Simulation summary

Compound & Space group & System & measured & Theory & Volume [Å³ per atom] \\
\hline
Hf6Al3CN2 & C2/m & - & - & r2SCAN+D3(BJ) & 16 \\
orthorhombic Ta$_3$Ge$_2$Si$_4$ & C222, #21 & - & - & SevenNet-l3i5 (machine-learned potential) & 15 \\
Cu3N & Pm-3m & +0.8% biaxial strain in the (110) plane & unstrained Cu3N (Pm-3m): volume = 13.87 Å³/atom (diffraction) & HSE & 14 \\
rhombohedral Hg$_5$SSe$_2$Te$_2$ & R3m, #160 & - & - & r²SCAN & 31 \\